crystal & space group & system & theory & remark & result & measured \\
\hline
SiGe7 & Cm & +2% biaxial strain in the (010) plane & DFT-r2SCAN & - & lattice constant a 15.12 Å; lattice constant b 3.945 Å; lattice constant c 7.016 Å; density 4.809 g/cm³; mean distance to the nearest neighbour 2.451 Å; shortest distance from Ge to its first shell of neighbours 2.432 Å & - \\
ordered Hg$_{0.5}$Zn$_{0.5}$Te & P3m1, trigonal & - & WC & without LO-TO splitting & top optical phonon 174 cm-1 & - \\
orthorhombic tridymite (silica) & C222$_1$, orthorhombic & (001) in-plane biaxial strain of +2% & PET-MAD-S 1.6 (machine-learned potential) & - & volume 15 Å³/atom & unstrained SiO2 (C2221): volume 15.08 Å³/atom (diffraction) \\
Cr & Im-3m & - & DFT-r2SCAN & - & bulk modulus 285 GPa & bulk modulus 160.3 GPa (293 K) \\
In3P2As & Imm2 & - & DFT (LDA) & - & lattice constant a 4.174 Å; lattice constant b 12.52 Å; lattice constant c 5.895 Å; density 5.191 g/cm³; mean distance to the nearest neighbour 2.539 Å & - \\
ScGaAlN$_3$ & Imm2, orthorhombic & (001) in-plane biaxial strain of +1% & DFT (LDA) & - & theoretical band gap 1.7 eV & - \\
titanium orthosilicate & P2, monoclinic & uniaxial strain ∥ [010]: -3.6% & DFT-r2SCAN & doubtful & hole mass (harmonic mean over directions) 2.240 m_e & - \\
NiCoPtAl$_3$ & P4mm, tetragonal & - & DFT-PBE & - & density 8.503 g/cm³; mean distance to the nearest neighbour 2.523 Å; lattice constant a 2.873 Å; lattice constant c 9.316 Å; mean distance from the Ni site to its 14 nearest neighbours 2.693 Å & - \\
Mn3Co2Ni7 & P2/m & -1.6% biaxial strain in the (001) plane & MEAM (force field) & - & volume 11 Å³/atom & - \\
Sr2NiTeO6 & I4/m & - & DFT-r2SCAN & not the ground state & largest spin moment on one atom 1.668 μB & - \\
ordered Sn$_{1.5}$Ge$_{0.5}$SiN$_4$ & Imm2, orthorhombic & - & DFT-PBEsol & - & hole mass (harmonic mean over directions) 0.828 m_e & - \\
In$_2$NSb & P3m1, trigonal & - & DFT (LDA) & without LO-TO splitting & top optical phonon 473 cm-1 & - \\
Y11Co4Bi9 & Cmmm & - & DFT-PBE & - & volume 26 Å³/atom & - \\
MoS2 & - & sheet, +1% biaxial strain in its plane & DFT-PBEsol & - & energy relative to the unstrained cell 2.351 meV/atom; mean in-plane stress, positive in tension 1.425 N/m & - \\
ordered CdSe$_{0.5}$Te$_{0.5}$ & R-3m, rhombohedral & - & PET-OMAD-S (machine-learned potential) & - & volume 25 Å³/atom & - \\
Mn$_3$Fe$_9$Co$_4$ & Pmmm, orthorhombic & - & DFT-PBEsol & - & density of states within about 0.4 eV of the Fermi level 0.979 states/eV per atom; spin polarisation near the Fermi level 19.86 %; largest spin moment on one atom 2.490 μB & - \\
Sr2HfTiO6 & P4/mmm & at 6 GPa & DFT-PBEsol & - & volume 12 Å³/atom & - \\
TaNb$_2$W$_4$Al & P4/mmm, tetragonal & - & PET-MAD-S 1.6 (machine-learned potential) & - & shear modulus (Hill average) 86.32 GPa; Young's modulus (Hill average) 227.5 GPa; elastic constant C11 332.6 GPa; elastic constant C12 133.9 GPa; elastic constant C13 159.6 GPa; elastic constant C33 299.4 GPa & - \\
ordered GaTe$_{0.25}$Se$_{0.75}$ & P3m1, trigonal & - & SevenNet-0+D3(BJ) (machine-learned potential) & - & bulk modulus 29 GPa & - \\
PbMgSeTe & P3m1, trigonal & - & r²SCAN+rVV10 & - & energy of formation -0.7 eV/atom & - \\
GaSb$_2$P$_2$As & P3m1, trigonal & - & DFT-PBE & doubtful: it relaxed to a cell whose proportions differ from the given one's by over 8% & theoretical band gap 0.0 eV & - \\
HfWN2 & P-6 & -0.75% biaxial strain in the (0001) plane & DFT-PBE & - & volume 12 Å³/atom & - \\
In2AlPSb2 & P3m1 & - & DFT-PBE & - & energy of formation -0.1 eV/atom & - \\
ordered In$_{0.5}$Ga$_{0.5}$Sb & P3m1, trigonal & - & PET-MAD-S 1.6 (machine-learned potential) & - & energy of formation -0.2 eV/atom & - \\
C15 CaPd$_2$ & - & pressurized to 12 GPa & MACE-MPA-0 (machine-learned potential) & - & volume 17 Å³/atom & - \\
MoGeO$_4$ & I-4m2, tetragonal & pressurized to 6 GPa & SevenNet-0+D3(BJ) (machine-learned potential) & - & volume 12 Å³/atom & - \\
PdPtMn$_2$ & F-43m, cubic & - & AM05 & not the ground state & density of states within about 0.2 eV of the Fermi level 1.114 states/eV per atom; mean Fermi velocity 2.989 10⁵ m/s; spin polarisation near the Fermi level -17.50 %; largest spin moment on one atom 3.609 μB & PdPtMn2 (L1_0 (CuAu-I type), Pt/Pd disordered, P4/mmm): ordered moment 4.093 μB (for Mn, 296 K, neutron powder diffraction) \\
Li2NbBiO6 & R3 & - & SevenNet-0 (machine-learned potential) & - & energy of formation -1.8 eV/atom & - \\
LaNdCrO$_4$ & I4mm, tetragonal & - & SevenNet-0 (machine-learned potential) & - & elastic constant C44 38.65 GPa; Poisson's ratio (Hill average) 0.306; longitudinal speed of sound in a polycrystal 5.819 km/s; transverse speed of sound in a polycrystal 3.079 km/s; elastic Debye temperature 418.1 K & - \\
PbCaSn2O6 & P4/mmm & at 4 GPa & DFT-PBE & - & theoretical smallest direct gap 2.450 eV & - \\
AuAg$_3$In$_2$ & P-6m2, hexagonal & pressurized to 8 GPa & PBE+D3 & - & density of states within about 0.2 eV of the Fermi level 0.209 states/eV per atom & - \\
CoAg$_2$Cu$_2$ & R3m, rhombohedral & (0001) in-plane biaxial strain of +1% & DFT-PBEsol & - & density of states within about 0.2 eV of the Fermi level 0.630 states/eV per atom; spin polarisation near the Fermi level -52.43 %; largest spin moment on one atom 1.663 μB; mean in-plane stress, positive in tension 2.642 GPa & - \\